First-principles data

[PBEsol] Si3Ge3N8 [Cc], substitutional C impurity at the N site (C_N) (site 4 of 8), on 1 of 16 sublattice sites (remark: doubtful): computed largest energy gap near the Fermi level = 2.152 eV
[PBEsol] Li2TaNbO6 [R3], neutral native O interstitial (O_i), 40-atom simulation cell: computed largest energy gap near the Fermi level = 2.862 eV, computed E_gap (HOMO-LUMO) = 2.862 eV
[r2SCAN] CdZnS2 [R3m], Ga substituting for Zn (site 2 of 2), 1 in 8: computed largest energy gap near the Fermi level = 1.408 eV, computed E_gap (HOMO-LUMO) = 0.000 eV
[LDA] Zn2SnGeN4 [Pc], substitutional Ga impurity at the Ge site (Ga_Ge), on 1 of 4 sublattice sites: computed largest energy gap near the Fermi level = 0.756 eV, computed E_gap (HOMO-LUMO) = 0.000 eV
[PBEsol] rhombohedral double perovskite Ba2BiTaO6: computed largest energy gap near the Fermi level = 2.560 eV, computed E_gap (HOMO-LUMO) = 2.560 eV [observed: Ba2BiTaO6 (R-3): band gap = 3.2 eV (film, 40 nm, optical absorption)]
[HSE06] β-trisilicon tetranitride: computed largest energy gap near the Fermi level = 5.851 eV, computed E_gap (HOMO-LUMO) = 5.851 eV [observed: Si3N4 (amorphous): band gap = 5.0 eV (298 K)]
[PBEsol] In2GaAlN4 [I-4], substitutional Zn impurity at the Ga site (Zn_Ga), on 1 of 4 sublattice sites (remark: doubtful): computed largest energy gap near the Fermi level = 0.739 eV
[PBE] YSc2AlN4 [P2], neutral Y vacancy (site 1 of 2), 32-atom cell: computed largest energy gap near the Fermi level = 1.312 eV, computed E_gap (HOMO-LUMO) = 0.000 eV